Lattice constant a, by material and method

B2 NdCd
- calculated, PBEsol: 3.805 Å
- lab: 3.82 Å (powder X-ray diffraction)
- lab: 3.819 Å (CsCl type, 298 K)

CsMnBr3 (P63/mmc)
- calculated, LDA: 7.334 Å
- calculated, rev-vdW-DF2: 7.57 Å
- calculated, HSE06: 7.804 Å
- calculated, PBE: 7.829 Å
- calculated, PBE0: 7.786 Å
- calculated, PBEsol: 7.54 Å
- calculated, r2SCAN: 7.688 Å
- calculated, MS2: 7.696 Å
- lab: 7.609 Å (CsNiCl3 type)
- lab: 7.618 Å (diffraction)

tetragonal Fe2B (I4/mcm)
- calculated, PBEsol: 5.008 Å
- calculated, PBE: 5.049 Å
- calculated, MS2: 5.026 Å
- calculated, r²SCAN0: 5.266 Å
- calculated, LDA: 4.929 Å
- calculated, HSE06+D3: 5.062 Å
- calculated, PBE0: 5.108 Å
- calculated, HSE06: 5.201 Å
- lab: 5.078 Å (CuAl2 type)
- lab: 5.1 Å (tetragonal)
- lab: 5.109 Å (CuAl2 type)

phenacite-type Li2MoO4
- calculated, r²SCAN0: 14.23 Å
- calculated, r2SCAN: 14.31 Å
- calculated, PBE: 14.52 Å
- calculated, PBEsol: 14.33 Å
- calculated, r²SCAN+D3: 14.22 Å
- calculated, LDA: 14.03 Å
- calculated, PBE0: 14.36 Å
- calculated, HSE06: 14.36 Å
- lab: 14.338 Å
- lab: 14.318 Å (150 K, diffraction)

DyCo12B6 (R-3m)
- calculated, PBE: 9.378 Å
- lab: 9.444 Å (SrNi12B6 type, 298 K)
- lab: 9.455 Å (SrNi12B6 type, 298 K)

elpasolite Cs2NaYbF6
- calculated, HSE06: 9.035 Å
- lab: 9.016 Å (powder X-ray diffraction)

39R-SiC
- calculated, PBE: 3.095 Å
- calculated, PBEsol: 3.081 Å
- lab: 3.073 Å (33R, hexagonal axes)
- lab: 3.08 Å (33R)

RbPrSe2 (R-3m)
- calculated, PBEsol: 4.305 Å
- lab: 4.352 Å (153 K, X-ray diffraction)